Calculated properties

When chalcopyrite copper aluminium diselenide (#122) is calculated with DD-r2SCANH with spin-orbit coupling, the calculated Eg is 2.5 eV. Experimentally, CuAlSe2 (I-42d) has a band gap of 2.67 eV (chalcopyrite, 298 K).

When NaYMgWO6 (#4) is calculated with r²SCAN, the calculated Eg is 4.0 eV.

We ran r²SCAN on Y11RuF36 (P1) and found that its calculated Eg is 2.4 eV.

When PdAsSe (P213) is calculated with HSE, the calculated Eg is 0.0 eV.

We ran HSE on Cu2BeCl4 (#121) and found that its calculated Eg is 4.0 eV.

When luzonite Cu3AsS4 is calculated with HSE, the calculated Eg is 1.2 eV. Measurements on Cu3AsS4 (I-42m) find a band gap of 1.2 eV.

We ran HSE on CdGa4Sb4S (#82) and found that its calculated Eg is 0.7 eV.

When Li3BiTe3 (#148) is calculated with HSE, the calculated Eg is 2.4 eV.

When Cu2ZnSnS4 (Pc) is calculated with HSE, the calculated Eg is 1.4 eV.

When Ru63Cu (Fmm2) is calculated with GGA-PBEsol, the calculated Eg is 0.0 eV.

We ran r2SCAN0 on Ba7HoAl16O32 (#1) (remark: 4f levels left out) and found that its calculated Eg is 2.0 eV.

When CoGaGe2 (#63) is calculated with HSE, the calculated Eg is 0.0 eV.